Simulation summary

## monoclinic CuTe2Cl (space group P2_1/c, No. 14)
SevenNet-l3i5+D3(BJ) (machine-learned potential) results
cell volume per atom: 25.7 Å³/atom
measured: volume = 27.39 Å³/atom (diffraction)

## hexagonal CrNbC2 (space group P-6m2, No. 187)
PET-MAD-S 1.6 (machine-learned potential) results
cell volume per atom: 10.0 Å³/atom

## CoPdGe2 (space group P21)
SevenNet-l3i5 (machine-learned potential) results
cell volume per atom: 14.5 Å³/atom

## diamond-cubic Ge (space group Fd-3m)
PBEsol results
cell volume per atom: 23.0 Å³/atom
measured: volume = 22.64 Å³/atom (298 K, diffraction)

## monoclinic GaAl3As3Sb (space group Cm, No. 8)
LDA results
cell volume per atom: 23.8 Å³/atom

## orthorhombic Al2InGaTe4 (space group I222, No. 23)
r2SCAN results
cell volume per atom: 29.9 Å³/atom

## cubic TiTaRu2 (space group Fm-3m, No. 225)
SevenNet-l3i5 (machine-learned potential) results
cell volume per atom: 15.4 Å³/atom

## α-ZnP2 (space group P4_32_12, No. 96)
PET-MAD-S 1.6 (machine-learned potential) results
cell volume per atom: 19.7 Å³/atom
measured: volume = 19.82 Å³/atom (diffraction)

## Al2O3 (space group R-3)
PBEsol results
cell volume per atom: 9.1 Å³/atom
measured: Al2O3 (R-3c): volume = 8.50 Å³/atom (diffraction)

## SiO2 (space group Pna21)
rigid-ion Morse (force field) results
remark: doubtful
cell volume per atom: 15.1 Å³/atom
measured: SiO2 (P3221): volume = 12.56 Å³/atom (diffraction)

## tetragonal Ga3AsSb2 (space group I-4m2, No. 119)
LDA results
cell volume per atom: 25.8 Å³/atom

## tetragonal Cs2IBr (space group P4/mmm, No. 123)
MACE-MPA-0 (machine-learned potential) results
cell volume per atom: 46.6 Å³/atom

## monoclinic WMoS2Se2 (space group Cm, No. 8)
r2SCAN+D3(BJ) results
cell volume per atom: 19.2 Å³/atom

## monoclinic AuCu3Sn4 (space group C2/m, No. 12)
PET-OMat-S (machine-learned potential) results
cell volume per atom: 20.6 Å³/atom

## α-Sr2VO4 (space group I4/mmm)
SevenNet-0 (machine-learned potential) results
cell volume per atom: 13.7 Å³/atom
measured: volume = 13.22 Å³/atom (diffraction)

## CoPtGeSi (space group Pmn21)
PET-OMat-S (machine-learned potential) results
cell volume per atom: 14.4 Å³/atom

## MnP-type MoAs
PBE results
cell volume per atom: 16.5 Å³/atom

## Al4PAs3 (space group Amm2)
PBEsol results
cell volume per atom: 22.3 Å³/atom

## massicot (PbO)
MACE-MPA-0+D3(BJ) (machine-learned potential) results
cell volume per atom: 19.4 Å³/atom
measured: volume = 19.08 Å³/atom (diffraction)

## tetragonal Ba4HF3Cl4 (space group I-42m, No. 121)
PET-MAD-S 1.6 (machine-learned potential) results
cell volume per atom: 23.4 Å³/atom

## BP (space group P63/mmc)
rVV10 results
cell volume per atom: 16.6 Å³/atom
measured: BP (F-43m): volume = 11.77 Å³/atom (diffraction)

## triclinic Li2Al2Si3GeO12 (space group P1, No. 1)
SevenNet-0 (machine-learned potential) results
cell volume per atom: 10.3 Å³/atom

## tetragonal YSc2InN4 (space group I4/mmm, No. 139)
r2SCAN results
cell volume per atom: 12.7 Å³/atom

## β-Si3N4
PBE results
cell volume per atom: 10.6 Å³/atom
measured: volume = 10.42 Å³/atom (diffraction)

## orthorhombic RuGeS (space group Pmn2_1, No. 31)
PBE results
cell volume per atom: 16.2 Å³/atom

## tetragonal Bi2Cl5F (space group I4/mmm, No. 139)
PET-MAD-S 1.6 (machine-learned potential) results
cell volume per atom: 36.1 Å³/atom

## ZnGeN2 (space group P21/c)
PBEsol results
cell volume per atom: 11.9 Å³/atom
measured: ZnGeN2 (Pna21): volume = 11.40 Å³/atom (diffraction)

## rhombohedral CoAl (space group R-3m, No. 166)
PET-OMat-S (machine-learned potential) results
cell volume per atom: 12.4 Å³/atom

## rhombohedral InScGa2O6 (space group R3, No. 146)
PBEsol results
cell volume per atom: 10.9 Å³/atom

## rhombohedral CdSnP2 (space group R3m, No. 160)
PBEsol results
cell volume per atom: 25.3 Å³/atom

## monoclinic InAlN2 (space group Cm, No. 8)
PBE results
cell volume per atom: 13.1 Å³/atom

## tetragonal HfGeSi2O8 (space group I-4m2, No. 119)
r2SCAN results
cell volume per atom: 10.1 Å³/atom